| compound | space group | case | experiment | functional | remark | result |
|---|---|---|---|---|---|---|
| EuRh5InAs2 | P4/mmm | - | - | r²SCAN | - | average volume per atom 16.8 Å^3/atom |
| NaMnBO<sub>3</sub> | C2/c, no. 15 | - | - | r2SCAN+U | - | average volume per atom 10.8 Å^3/atom |
| NpWB4 | Pbam | - | - | r²SCAN | the magnetic order is undecided | net magnetic moment μ 0.00 μB per atom |
| EuPb | P4/mmm | - | - | r2SCAN+rVV10 | - | modulus of elasticity in shear 26 GPa; Young's modulus (Y) 65 GPa |
| YIrPtSi | Cmcm, no. 63 | - | - | r²SCAN | - | E<sub>f</sub> -1.30 eV/atom |
| OsN2Br2 | Immm | - | - | rev-vdW-DF2 | - | density ρ 6.06 g/cm³; energy above the convex hull of competing phases -19 meV per atom |
| Si<sub>2</sub>H<sub>5</sub>Cl | Cmc2<sub>1</sub>, no. 36 | - | - | r2SCAN+D4 | - | theoretical band-gap energy 5.15 eV |
| Ca<sub>3</sub>Au | Pnma, no. 62 | - | volume 33.03 Å³/atom (diffraction) | r²SCAN | - | average volume per atom 32.9 Å^3/atom |
| Li<sub>2</sub>MgTi<sub>3</sub>O<sub>8</sub> | R-3m, no. 166 | element: Li | - | r2SCAN+U | - | average Li binding energy at interstitial sites 1.48 eV/atom; average open-circuit voltage (OCV) for Li insertion 1.48 V; volumetric swelling on lithium uptake -0.3 %; moles of Li atoms taken up per mole of host formula units 2; energy above competing phases after full Li insertion 15 meV per atom |
| spinel Sn<sub>2</sub>GeN<sub>4</sub> | - | - | - | HSE | - | theoretical smallest direct gap 1.94 eV |
| KBeAsO<sub>4</sub> | P6<sub>3</sub>, no. 173 | - | - | r²SCAN | - | density ρ 3.31 g/cm³; energy of cohesion 4.79 eV/atom |
| sodium orthogermanate | I-42m, no. 121 | - | - | r²SCAN | - | density ρ 3.05 g/cm³; energy above the convex hull of competing phases 109 meV per atom; energy of cohesion 3.94 eV/atom |
| CaNiBN | P4/nmm, no. 129 | - | density 4.309 g/cm³ (tetragonal, from X-ray cell) | GGA-PBE | - | density ρ 4.32 g/cm³; energy above the convex hull of competing phases -61 meV per atom; energy of cohesion 5.42 eV/atom; N(E<sub>F</sub>) 0.14 per eV per atom |
| RhPSe | Pca2<sub>1</sub>, no. 29 | - | - | r²SCAN | - | E<sub>f</sub> -0.76 eV/atom |
| CrZr(BO<sub>3</sub>)<sub>2</sub> | P-1, no. 2 | - | - | r2SCAN+U | - | maximum local moment m<sub>max</sub> 3.20 μB; μ_0M_s 0.00 T; energetic preference for ferromagnetism over the lowest-lying alternative ordering -1 meV per magnetic atom |
| Ge2S3I2 | P-3 | - | - | r2SCAN+D4 | - | net magnetic moment μ 0.00 μB per atom |